ScAlO3 (space group R32), -0.75% biaxial strain in the (10-10) plane / LAK / calculated minimum vertical band gap 5.211 eV
SnSiO<sub>4</sub> (space group P2<sub>1</sub>), under uniaxial strain of +3.6% in the [100] direction / HSE06@PBE / calculated minimum vertical band gap 4.457 eV
3C-silicon carbide / B3LYP / calculated minimum vertical band gap 6.404 eV; vs experimental value: smallest direct gap 6.0 eV (cubic, 300 K)
LaTaN<sub>2</sub>F<sub>2</sub> (space group Cmc2<sub>1</sub>), +2.25% shear deformation between [001] and [010] / HSE06@PBE / calculated minimum vertical band gap 4.255 eV
zinc-blende ZnS, under biaxial strain of -1% in the (111) plane / PBE / calculated minimum vertical band gap 2.256 eV; vs experimental value: unstrained ZnS (sphalerite, F-43m): band gap 3.6 eV
As2S3, sheet, +1% uniaxial strain in its plane, at right angles to a shortest lattice vector / PBEsol / calculated minimum vertical band gap 2.217 eV
MoSTe (space group R3m) / HSE06@PBE / calculated minimum vertical band gap 1.883 eV
ZrSi5N8 (space group Pm) / HSE06 / calculated minimum vertical band gap 3.941 eV
SrSnS<sub>3</sub> (space group R3m), at p = 3 GPa / HSE06@PBE / calculated minimum vertical band gap 1.213 eV
Si<sub>3</sub>Ge<sub>2</sub>C<sub>3</sub> (space group Cmm2), (001)-plane biaxial strain: +1.5%, cell clamped out of plane / HSE06 / calculated minimum vertical band gap 0.440 eV
quartz-type beryllium fluoride (space group P3<sub>1</sub>21) / PBE / calculated minimum vertical band gap 8.435 eV
β-bismuth niobate / PBEsol / calculated minimum vertical band gap 2.564 eV; vs experimental value: optical gap 3.36 eV (at an unstated temperature, by diffuse reflectance, on a polycrystal)